{"formula": "yttrium aluminum nitride (Y2AlN3)", "sg": "Immm", "xc": "DFT-LDA", "remark": "doubtful", "electron effective mass [m₀]": 0.25}
{"formula": "Ni9Dy4Ge2Si3", "sg": "R-3m", "xc": "DFT (PBE)", "unit-cell parameter a [Å]": 5.208, "lattice parameter c [Å]": 34.00}
{"formula": "manganese platinum telluride (MnPtTe2)", "sg": "Pmma", "case": "+1% uniaxial strain along [100]", "xc": "vdW-DF-cx", "total magnetic moment per atom [μ_B/atom]": 0.8}
{"formula": "indium gallium aluminum antimonide (InGa2AlSb4)", "sg": "Pmm2", "case": "-2.4% biaxial strain in the (001) plane, other dimensions held", "xc": "PET-OMAD-S (machine-learned potential)", "strain energy [meV per atom]": 11.83, "mean in-plane stress σ∥ (positive = tensile) [GPa]": -2.772}
{"formula": "niobium vanadium tin germanide (Nb3V3SnGe)", "sg": "Pmm2", "case": "-2.4% uniaxial strain along [010]", "xc": "DFT (PBE)", "longest Sn–neighbour distance in the first coordination sphere [Å]": 2.882, "average transverse strain [%]": 0.717}
{"formula": "Al3PAsSb", "sg": "Cm", "xc": "r2SCAN+D3(BJ)", "computed Eg [eV]": 1.2}
{"formula": "Sn3Ge3N8", "sg": "C2", "case": "+1% uniaxial strain along [100], other dimensions held", "xc": "RPBE", "remark": "doubtful", "harmonic mean of the directional hole effective masses [m₀]": 1.577}
{"formula": "zirconium nitride (Zr2N)", "sg": "P42/mnm", "case": "-1.5% biaxial strain in the (001) plane", "xc": "PET-OMat-S (machine-learned potential)", "strain energy [meV per atom]": 7.218, "mean in-plane stress σ∥ (positive = tensile) [GPa]": -4.492}
{"formula": "PbSc2TiO6", "sg": "R32", "case": "at 3 GPa", "xc": "DFT (r2SCAN)", "computed Eg [eV]": 1.7}
{"formula": "fluorite-type nickel disilicide", "xc": "DFT (PBEsol)", "ΔHf [eV per atom]": -0.5, "observed": "formation enthalpy -94.2 kJ/mol, or -0.325 eV/atom (298 K)"}
{"formula": "cadmium beryllium telluride (CdBe2Te3)", "sg": "C222", "xc": "DFT (PBEsol)", "volumetric mass density [g/cm^3]": 6.106, "average distance from each atom to its closest neighbor [Å]": 2.531, "unit-cell parameter a [Å]": 3.968, "length of lattice vector b [Å]": 7.458, "lattice parameter c [Å]": 9.434, "mean Be-site bond distance (CN = 4) [Å]": 2.501}
{"formula": "ZnCdSSe", "sg": "P3m1", "xc": "r2SCAN+D3(BJ)", "remark": "doubtful: it includes the strain energy of another functional's geometry", "ΔHf [eV per atom]": -0.8}
{"formula": "SnSSe", "sg": "P-3m1", "case": "-0.8% biaxial strain in the (0001) plane", "xc": "PBE+D3(BJ)", "strain energy [meV per atom]": 1.278, "mean in-plane stress σ∥ (positive = tensile) [GPa]": -1.074}
{"formula": "indium gallium aluminum phosphide (In2GaAl2P5)", "sg": "R3m", "case": "+3.6% uniaxial strain along [1-100], other dimensions held", "xc": "DFT (PBEsol)", "lowest optical phonon frequency at Γ (imaginary shown as negative) [cm^-1]": 42.90}
{"formula": "HfSiO4 (hafnium orthosilicate)", "sg": "P312", "xc": "DFT (PBEsol)", "cell volume per atom [Å³ per atom]": 23, "observed": "HfSiO4 (I41/amd): volume 10.73 Å³/atom (diffraction)"}
{"formula": "Sm-Mn-Co compound SmMn16Co12", "sg": "I-43m", "xc": "DFT (PBE)", "remark": "4f levels left out", "computed Eg sampled on the k-grid (possibly larger than the full-zone gap, set to 0 when less than 0.1 eV) [eV]": 0.00}